{"compound": "OsCuO3 (osmium copper oxide)", "space_group": "R-3", "method": "PBEsol", "volumetric mass density [g cm⁻³]": 9.720, "mean nearest-neighbour distance [Å]": 1.965, "a-axis lattice constant [Å]": 4.831, "lattice constant c [Å]": 15.30, "average distance from the Os site to its 6 nearest neighbors [Å]": 1.995}
{"compound": "LaCu2BiO2Te2", "space_group": "Cm", "method": "PBEsol", "remark": "doubtful: it relaxed to a cell whose proportions differ from the given one's by over 8%", "average electron effective mass [m0]": 0.23}
{"compound": "Ru3CoAgAl4", "space_group": "Fmm2", "system": "+3.6% biaxial strain in the (001) plane, other dimensions held", "method": "r²SCAN", "remark": "doubtful: the average over energy may be far from the value at the Fermi level itself, and can even change the other way", "N(E) within ~0.2 eV of E_F [states/eV per atom]": 0.389}
{"compound": "Hf6MoCo5 intermetallic", "space_group": "Immm", "system": "in the unit cell of Ti6MoCo5", "method": "r²SCAN", "calculated electronic band gap [eV]": 0.0}
{"compound": "silver bismuth telluride", "space_group": "R-3m", "system": "initial structure: R-3m", "method": "MS0", "mean atomic volume [A^3/atom]": 28, "measured": "AgBiTe2 (P-3m1): volume = 29.89 Å³/atom (diffraction)"}
{"compound": "Sr2NiF6", "space_group": "P-3m1", "method": "r²SCAN", "largest atomic spin magnetic moment [μ_B]": 1.742}
{"compound": "dititanium carbide", "space_group": "P-3m1", "method": "PBEsol", "N(E) within ~0.2 eV of E_F [states/eV per atom]": 0.761, "avg. Fermi velocity v_F [10⁵ m/s]": 2.428}
{"compound": "In2Al3As4Sb", "space_group": "I-4m2", "method": "HSE06", "mean atomic volume [A^3/atom]": 26}
{"compound": "AgFeP (silver iron phosphide)", "space_group": "P4/nmm", "system": "under 1.5 GPa", "method": "BLYP", "calculated electronic band gap [eV]": 0.0}
{"compound": "C6H28N6S6Si2", "space_group": "P-1", "method": "DD-r2SCANH", "calculated minimum direct band gap [eV]": 5.811}
{"compound": "BiGaO6Se", "space_group": "P312", "method": "HSE06", "stiffness matrix element C44 [GPa]": 77.70, "Poisson's ratio (Voigt–Reuss–Hill average)": 0.300, "longitudinal sound speed in the polycrystalline material [km s⁻¹]": 6.065, "polycrystalline transverse sound velocity [km s⁻¹]": 3.239, "elastic Debye temperature θ_D [K]": 470.7}
{"compound": "C9H5N", "space_group": "P-1", "system": "biaxially strained by -1.5% in the (001) plane", "method": "r2SCAN+D3(BJ)", "reciprocal of the direction-averaged inverse hole effective mass [m0]": 5.382, "energy difference ΔE with respect to the unstrained lattice [meV/atom]": 0.271, "half-trace of the in-plane stress tensor (compression negative) [GPa]": -0.283}
{"compound": "Zr3Mn2Pd intermetallic", "space_group": "P4/mmm", "method": "MACE-MPA-0 (machine-learned potential)", "remark": "without LO-TO splitting", "highest Γ-point phonon frequency [cm^-1]": 193}
{"compound": "B3C2Gd2", "space_group": "Cmmm", "system": "uniaxial strain ∥ [001]: -0.75%", "method": "HSE06", "N(E) within ~0.2 eV of E_F [states/eV per atom]": 0.216, "spin polarization near the Fermi level [%]": 13.30, "largest atomic spin magnetic moment [μ_B]": 7.053}
{"compound": "Co2PtPd intermetallic", "space_group": "P4/mmm", "system": "opposite spins on successive (100) layers", "method": "PBEsol", "mean atomic volume [A^3/atom]": 13}
{"compound": "NbZn2Al intermetallic", "space_group": "P4/mmm", "method": "PET-MAD-S 1.6 (machine-learned potential)", "mean atomic volume [A^3/atom]": 15}
{"compound": "In6P4SbAs", "space_group": "C222", "method": "r²SCAN", "bulk elastic modulus [GPa]": 61}
{"compound": "Ba2Al3GaSe8", "space_group": "Pm", "method": "vdW-DF-C09", "reciprocal of the direction-averaged inverse hole effective mass [m0]": 0.814}
{"compound": "Rb2NaFeBr6 (rubidium sodium iron bromide)", "space_group": "Fm-3m", "method": "vdW-DF2", "remark": "not the ground state", "largest atomic spin magnetic moment [μ_B]": 3.829}
{"compound": "ZnPbSi4N2", "space_group": "P-6m2", "system": "on the lattice of ZnPbGe4N2", "method": "r2SCAN-L", "calculated electronic band gap [eV]": 0.0}
{"compound": "Nb2AgTe4 (niobium silver telluride)", "space_group": "P3m1", "method": "rev-vdW-DF2", "N(E) within ~0.2 eV of E_F [states/eV per atom]": 0.646}
{"compound": "ZrSn2PtS8 (zirconium tin platinum sulfide)", "space_group": "P3m1", "system": "+3% axial strain along [1-100] at fixed cross-section", "method": "HSE06", "calculated minimum direct band gap [eV]": 1.989}
{"compound": "BaCuO6Se", "space_group": "P312", "method": "r²SCAN", "remark": "doubtful", "E_f [eV/atom]": -1.2}
{"compound": "Ca3STe2", "space_group": "P-3m1", "method": "LDA", "average electron effective mass [m0]": 0.38}